Within GGA-PBEsol, HfTi2VSi4 in Pmm2 is found to have a volume of 14.8 Å³/atom. Within GGA-PBEsol, ordered Si0.25Ge1.75Mo in Pm, #6 (biaxially strained by +0.5% in the (001) plane) is found to have a lattice constant a of 6.310 Å, a lattice constant b of 3.438 Å, a lattice constant c of 8.490 Å, a density of 8.296 g/cm³, a mean distance to the nearest neighbour of 2.569 Å and a shortest distance from Si to its first shell of neighbours of 2.492 Å. Within HSE06 hybrid DFT, BaHI in P4/nmm, #129 is found to have a computed smallest direct gap of 3.826 eV. Experiment gives InP (F-43m) a band gap of 1.34 eV (zinc blende, 300 K). Within GW (G0W0@PBEsol), zinc-blende InP in F-43m is found to have a computed band gap of 0.90 eV. ordered CdSe0.5Te0.5 in R3m, #160 was studied in GGA-PBE, where its volume equals 33.4 Å³/atom. TaMnP in P4/nmm, #129 (lattice parameters set to VMnP values) was studied in GGA-PBE, where its mean distance to the nearest neighbour equals 2.350 Å and its mean distance from the Ta site to its 9 nearest neighbours equals 2.619 Å. rock-salt ZrS in Fm-3m, #225 was studied in GGA-PBE (remark: doubtful), where its density of states within about 0.2 eV of the Fermi level equals 0.663 states/eV per atom. ordered Hf0.75Ti0.25O2 in Pmm2, #25 was studied in GGA-PBE, where its volume equals 11.0 Å³/atom. When LaPt2 (Fd-3m) is measured, the Debye temperature is 236 K. Within GGA-PBEsol, C15 LaPt2 in Fd-3m, #227 is found to have a Poisson's ratio (Hill average) of 0.309, a longitudinal speed of sound in a polycrystal of 4.163 km/s, a transverse speed of sound in a polycrystal of 2.188 km/s and an elastic Debye temperature of 271.4 K. TiYAl2O6 in P4/mmm, #123 was studied in MACE-MPA-0 (machine-learned potential), where its volume equals 9.9 Å³/atom. In experiments on unstrained NbO2 (I41/a), the band gap is 0.88 eV. NbO2 in I4_1/amd, #141 (biaxially strained by +1.5% in the (001) plane) was studied in GGA-PBE, where its computed band gap equals 0.00 eV. Experimentally, unstrained CdSe (P63mc) has an electronic permittivity of 6.2 and a refractive index of 2.42 (wavelength above 8 um). CdSe in P6_3mc, #186 (lattice parameters set to CdS values) was studied in GGA-PBEsol (remark: doubtful), where its mean electronic relative permittivity equals 7.615 and its long-wavelength refractive index (mean over directions) equals 2.760. Experiment gives CdIn2O4 (Fd-3m) a volume of 13.75 Å³/atom (diffraction). spinel CdIn2O4 in Fd-3m, #227 was studied in MACE-MPA-0 (machine-learned potential), where its volume equals 14.5 Å³/atom. Within GGA-PBEsol, SiSn in F-43m is found to have a computed band gap of 0.48 eV. Within GGA-PBE, Sc4Ga3BN8 in Pm is found to have a density of 4.282 g/cm³, a mean distance to the nearest neighbour of 1.902 Å, a lattice constant a of 5.903 Å, a lattice constant b of 3.375 Å, a lattice constant c of 9.965 Å and a β of the conventional cell of 90.25 °. Y2FeCo3B4 in C222, #21 ([001] axis strained uniaxially by +1.2%) was studied in revPBE, where its density of states within about 0.2 eV of the Fermi level equals 0.407 states/eV per atom.